Calculated properties

With r2SCAN, we obtain for BaCuMnS3 (space group Cmcm) an atomic volume of 20.6 Å3/atom.
Calculations on Ce2Ru2In (space group P4/mbm) (spin-unpolarized) with r2SCAN yield an atomic volume of 21.0 Å3/atom.
With PBE, we obtain for sodium peroxide (space group P-62m) an atomic volume of 12.8 Å3/atom. As measured, NaO (P-62m) has a volume of 12.40 Å³/atom (diffraction).
With r2SCAN+U, we obtain for low-temperature trivanadium pentoxide an atomic volume of 10.3 Å3/atom. Measurements on V3O5 (P2/c) find a volume of 10.24 Å³/atom (diffraction).
With r2SCAN, we obtain for MgAlO(PO4) (space group C2/c) an atomic volume of 10.1 Å3/atom.
With PBE, we obtain for K2Ga3 (space group I4/mmm) an atomic volume of 28.7 Å3/atom.
Calculations on V2SbO6 (space group P42/mnm) with r2SCAN yield an atomic volume of 10.5 Å3/atom.
Calculations on Cs2NaAgCl6 (space group Fm-3m) with HSE06 yield an atomic volume of 29.6 Å3/atom.
Calculations on Li3FeSb2 (space group I-42d) with r2SCAN yield an atomic volume of 21.6 Å3/atom.
With r2SCAN+rVV10, we obtain for LiCrBr3 (space group R3c) an atomic volume of 23.2 Å3/atom.
With r2SCAN, we obtain for Co7Ni (space group P-3m1) an atomic volume of 10.7 Å3/atom.
Calculations on K2Li2GeS4 (space group C222) with HSE06 yield an atomic volume of 24.6 Å3/atom.